First-principles data

Within r²SCAN+rVV10, orthorhombic Li2GeSe3 (Cmc21) is found to have a shear modulus of 11 GPa and an elastic modulus (E) of 31 GPa.
Within r²SCAN+U, tetragonal MnAl2O4 (P4122) is found to have a shear modulus of 110 GPa and an elastic modulus (E) of 280 GPa. In the lab, MnAl2O4 (Fd-3m) shows a shear modulus of 88.7 GPa (single crystal, Brillouin scattering).
Within r²SCAN+rVV10, monoclinic TaO2 (C2/m) is found to have a shear modulus of 118 GPa and an elastic modulus (E) of 306 GPa.
Within DFT (r2SCAN), HfSnC6 (P63mc) is found to have a shear modulus of 14 GPa and an elastic modulus (E) of 37 GPa.
orthorhombic BeAl2TiO6 (Pnma) was studied in r²SCAN+U, where its shear modulus equals 140 GPa and its elastic modulus (E) equals 350 GPa.
Within r²SCAN+rVV10, orthorhombic NbI3 (Pmmn) is found to have a shear modulus of 11 GPa and an elastic modulus (E) of 27 GPa.
trigonal NbBe2C2 (P-3m1) was studied in DFT (PBEsol), where its shear modulus equals 228 GPa and its elastic modulus (E) equals 528 GPa.
Within r²SCAN+D4, rhombohedral ordered GaGeTe0.5Se0.5 (R3m) is found to have a shear modulus of 22 GPa and an elastic modulus (E) of 54 GPa.